First-principles data

Task: estimate the PBE0@PBE result for zinc sulphide [P63mc, #186] (relaxed from P63mc polymorph 1).
Answer: calculated smallest direct gap 4.164 eV
When ZnS (zincblende, F-43m) is measured, the band gap is 3.85 eV (19 K, measured value quoted from literature).

Task: estimate the GGA-PBE result for ordered Mg3P0.5As1.5 [R-3m, #166].
Answer: calculated smallest direct gap 0.524 eV

Task: estimate the GW (G0W0@PBE) result for cubic gallium phosphide (-1% axial strain in the [110] direction).
Answer: calculated smallest direct gap 2.733 eV
Experimentally, unstrained GaP (zincblende, F-43m) has a smallest direct gap of 2.78 eV (300 K).

Q: What does WC give for quartz (silica) [P3221, #154] (+1% axial strain in the [0001] direction)?
A: The calculated smallest direct gap is 5.988 eV.
When unstrained SiO2 (P42/mnm) is measured, the optical gap is 8.75 eV (single crystal, 290 K, optical absorption threshold).

Task: estimate the HSE result for a sheet of PtSe2 (+2.4% biaxial strain in its plane).
Answer: calculated smallest direct gap 1.813 eV

Q: What does HSE give for a 2D form of molybdenum disulphide?
A: The calculated smallest direct gap is 2.224 eV.

Q: What does HSE06@PBE give for Tl4Ga4SSe7 [P3m1]?
A: The calculated smallest direct gap is 0.305 eV.

Q: What does RPBE give for ordered Ge0.25Si0.75 [Cm, #8] (-2% axial strain in the [001] direction)?
A: The calculated smallest direct gap is 0.494 eV.